Calculated properties

BEEF-vdW predicts that ScCu2Zn in P4/mmm has a wavenumber of the lowest-lying optical phonon at the Brillouin zone centre (negative if imaginary) of 127.8 1/cm. PBEsol+D3(BJ) predicts that Ga4Al2P3As3 in Pm (+3.6% uniaxial strain along [100]) has a harmonic mean of the directional hole effective masses of 0.170 m₀. r2SCAN meta-GGA predicts that Cu3AsS4 in Pm has an E_f of -0.21 eV/atom. When Cu3AsS4 (enargite, Pmn21) is measured, the formation enthalpy is -179 kJ/mol (298.15 K). DD-r2SCANH predicts that Fr3KBrCl3 in Amm2 has a calculated bandgap of 7.13 eV. r2SCAN meta-GGA gives GaAl2B2Sb5 in R3m (R3m order with 40% unlike pairs) a mean density of states in a window of roughly ±0.4 eV centred on EF of 0.043 states/eV per atom and an energy difference ΔE with respect to the R3m arrangement having 20% dissimilar-atom pairs of 5.723 meV atom⁻¹. DFT (PBEsol) predicts that Ba2DyBiO6 in Fm-3m has a magnetic moment per atom of 0.50 μ_B/atom. optB88-vdW gives NiCuAl4 in P3m1 (-1% biaxial strain in the (10-10) plane) a calculated bandgap of 0.00 eV. r2SCAN meta-GGA gives In5GaN3As3 in Cm a mean density of states in a window of roughly ±0.4 eV centred on EF of 0.127 states/eV per atom. SevenNet-l3i5 (machine-learned potential) gives BaNiGe2 in Cmcm a modulus of rigidity (Hill average) of 19.14 GPa, a VRH-averaged elastic modulus E of 51.66 GPa, a ν_VRH of 0.350, a longitudinal wave velocity of the polycrystalline aggregate of 3.597 km/s, a transverse acoustic velocity vT in polycrystalline form of 1.730 km/s and a Debye characteristic temperature from elastic data of 206.2 K. PBEsol+DMFT predicts that FePtSi in P63/mmc has a largest paramagnetic-state d-shell local moment at long times of 1.794 μB, a highest instantaneous on-site magnetic moment of the d electrons of 2.307 μB and a quasiparticle mass renormalization of 3.534. DFT (PBEsol) predicts that KCaBi in P4/nmm has a calculated lowest direct bandgap of 1.107 eV. DFT (PBEsol) gives CuNiPt2 in P-1 a density ρ of 16.30 g/cc, a mean NN distance of 2.573 Å, a unit cell dimension a of 4.626 Å, a b of 5.222 Å, a cell parameter along the c axis of 5.234 Å and an avg. NN distance at the Cu site (12 neighbors) of 2.638 Å. HSE06 hybrid DFT gives BaSrHgSi in F-43m a calculated bandgap of 0.25 eV. DFT (PBEsol) gives CuCd2GaTe4 in I-42m a modulus of rigidity (Hill average) of 19.03 GPa, a VRH-averaged elastic modulus E of 50.50 GPa, a c11 of 63.69 GPa, a c12 of 40.15 GPa and a c13 of 40.86 GPa. vdW-DF predicts that BaSrFe2O6 in P4/mmm (+4.5% shear strain between [001] and [100]) (remark: doubtful) has a spin polarisation of the electronic states near the Fermi level of -24.63 %. DFT (PBEsol) predicts that CdSnBe2Te4 in C2 (remark: doubtful: the gap is so narrow that the bands may be inverted) has a harmonic mean of the directional hole effective masses of 0.343 m₀. r2SCAN meta-GGA predicts that SnPtO4 in Cmmm (+1.5% biaxial strain in the (100) plane) has a V/N of 11.8 Å^3/atom. r2SCAN meta-GGA gives Fe3Sn2Ge in P6/mmm (spins parallel) a calculated bandgap of 0.00 eV. r2SCAN meta-GGA predicts that a sheet of HfTaS2Se2 has a mean density of states in a window of roughly ±0.2 eV centred on EF of 0.336 states/eV per atom. r2SCAN-L gives NaCrS2 in P-3m1 a magnetic moment per atom of 0.75 μ_B/atom. r2SCAN meta-GGA predicts that Ti5Cd2 in C2/m has an E_f of 0.05 eV/atom. DFT (PBEsol) predicts that TaPtSi in P-62m has a c33 of 345.5 GPa, a c44 of 131.4 GPa, a ν_VRH of 0.297, a longitudinal wave velocity of the polycrystalline aggregate of 5.136 km/s, a transverse acoustic velocity vT in polycrystalline form of 2.758 km/s and a Debye characteristic temperature from elastic data of 371.9 K. Experimentally, TaPtSi (Pnma) has a Debye temperature of 318 K (polycrystal, calorimetric, low-temperature specific heat). HSE06+D3(BJ) gives HfZr2Se6 in P-31c (+1% biaxial strain in the (0001) plane) a calculated lowest direct bandgap of 1.739 eV. PET-OMat-S (machine-learned potential) gives CrRhPd6 in P4/mmm (remark: not the ground state) a modulus of rigidity (Hill average) of 69.32 GPa, a VRH-averaged elastic modulus E of 171.9 GPa, a c11 of 212.6 GPa, a c12 of 34.47 GPa, a c13 of 77.13 GPa and a c33 of 191.9 GPa.